Simulation summary

At the HISS level, a neutral Ir vacancy defect (site 2 of 3) in Ca2Ir4P3Zn in P-4m2 (30-atom cell) shows an electronic density of states near the Fermi level (within about 0.4 eV) of 0.317 states/eV per atom. According to r2SCAN, the (11-20) Co3Cu3Ni surface in R3m (3.7 Å film) has a specific surface energy of 2.23 J m-2. According to HSE06, Zr substituting for La in LaO2 in Immm (1 in 10) has a ΔE_sub of 1.60 eV. According to SCAN, Hf2Sb3Sn in P-4m2 has an electronic density of states near the Fermi level (within about 0.4 eV) of 0.338 states/eV per atom. According to PET-OMat-S (machine-learned potential), Ir4RuW5 in P4/mmm has a lowest ω_opt(Γ) (< 0 if imaginary) of 51.36 cm⁻¹. At the r2SCAN level, Rh at the Nb position (12-fold site) in Nb5Se4 in I4/m (1 in 15) shows a ΔE_sub of 0.48 eV. According to PBEsol, a neutral Be interstitial in RbBe4As3 in P4/mmm (64-atom cell, from the pure elements) (remark: doubtful) has a formation energy of 2.83 eV. At the r2SCAN level, Lu at the Ho position in CHo2N2O2 in P-3m1 (1 in 8) shows a ΔE_sub of 0.18 eV. According to r2SCAN, BaP4Pd2 in I4/mmm has a lattice parameter a of 6.845 angstrom and a lattice parameter c of 5.962 angstrom. Experiment gives BaP4Pd2 (I4/mmm) a = 6.831, c = 5.936 Å (single crystal, single-crystal X-ray diffraction). According to LDA, a neutral N vacancy in Ti6N2O in P-31m (27-atom cell, from the pure elements) (remark: doubtful: it includes the strain energy of another functional's geometry) has a formation energy of 5.40 eV. According to r2SCAN, a neutral Cu vacancy defect (site 1 of 2) in Cu3SbTe4 in I-42m (40-atom cell, from the pure elements) has a formation energy of 0.37 eV. At the vdW-DF2 level, Ge4Li4Lu3Pt4Y in P-43m (remark: doubtful: it includes the strain energy of another functional's geometry) shows a formation energy of -0.69 eV atom⁻¹. At the r2SCAN+rVV10 level, a freestanding sheet of HfS2Se2Ti in Pm (1 layer) (remark: doubtful: it includes the strain energy of another functional's geometry) shows a formation energy of -1.49 eV atom⁻¹. At the r2SCAN level, Ni at the Ru position in NbO6RuSr2 in Fm-3m (1 in 4) shows an electronic density of states near the Fermi level (within about 0.4 eV) of 0.269 states/eV per atom, a DOS spin polarization near EF of -59.39 %, a net μ_spin per cell of 3.4 Bohr magnetons and a largest single-site spin moment (m_max) of 0.902 Bohr magnetons. At the LDA level, the (110) Hf2Mg2Ti surface in I4/mmm (6.4 Å film) shows an E_vac − EF of 3.29 eV. According to HSE06, In2S3 in R-3c has a calculated widest band gap in the vicinity of the Fermi level of 1.430 eV and a calculated energy gap between occupied and unoccupied states of 1.430 eV. In the lab, In2S3 (β, I41/amd) shows a band gap of 2.0 eV.